We ran LDA on SrGeSeO6 in P312 (remark: doubtful: it includes the strain energy of another functional's geometry) and found that its energy of formation is -1.98 eV per atom.

We ran r²SCAN on BaZrO3 in I4/mcm (+1.5% shear strain between [110] and [001]) and found that its static permittivity is 51.5. Experiment gives unstrained BaZrO3 (cubic perovskite, Pm-3m) a static permittivity of 36 (ceramic, 300 K, dielectric spectroscopy).

We ran RPA@r²SCAN on tetragonal Li1 Ni1 Rh1 Ta1 in I-4m2 and found that its energy of formation is -0.26 eV per atom.

We ran PBEsol on Sr2Sb2O2S3 in C2/m (-1.2% biaxial strain in the (001) plane) and found that its lowest optical phonon at the zone centre (negative if imaginary) is 52.27 cm⁻¹.

When Ti3Ru4Cu in Pmmm is calculated with PBEsol, the resistivity at 300 K is 26.7 μΩ cm.

We ran SevenNet-l3i5 (machine-learned potential) on orthorhombic Hf2 Pd1 W1 in Cmmm and found that its volume is 18.3 Å³ per atom.

We ran MS-PBEl on trigonal Au1 Sb1 Sn1 in P3m1 (at p = 3 GPa) and found that its density of states within about 0.2 eV of the Fermi level is 0.405 states/eV per atom and its mean Fermi velocity is 11.89 10⁵ m/s.

When MgZnCd5Te7 in Cm is calculated with PET-OMat-S (machine-learned potential), the volume is 35.0 Å³ per atom.

We ran HISS on cubic Ga1 Ti3 in Pm-3m and found that its volume is 16.0 Å³ per atom. Measurements on Ga1 Ti3 (P63/mmc) find a volume of 16.54 Å³/atom (diffraction).

We ran PBEsol on antiperovskite Li<sub>3</sub>TeH and found that its lowest optical phonon at the zone centre (negative if imaginary) is 192.5 cm⁻¹, its mean electronic relative permittivity is 6.518, its long-wavelength refractive index (mean over directions) is 2.553 and its birefringence (extraordinary less ordinary index) is 0.000.

When trigonal Ca1 Cu2 Pb2 Sc1 in P-3m1 (under biaxial strain of +0.5% in the (0001) plane) is calculated with HSE06, the density of states within about 0.2 eV of the Fermi level is 0.344 states/eV per atom and the mean in-plane stress, positive in tension is 0.748 GPa.

We ran r²SCAN on Mo2InGaO6 in Pm and found that its volume is 12.9 Å³ per atom.

We ran PBEsol on monoclinic As1 In3 P2 in Cm and found that its volume is 26.3 Å³ per atom.

When rhombohedral Hf3 P4 in R-3m is calculated with PBEsol, the lowest optical phonon at the zone centre (negative if imaginary) is 29.96 cm⁻¹.

We ran HSE03 on orthorhombic Au4 In1 Sc1 in Cmmm and found that its volume is 18.5 Å³ per atom.

When orthorhombic Ba1 Lu4 O8 Pb1 in Amm2 is calculated with TASK, the mean electron mass is 0.73 electron masses.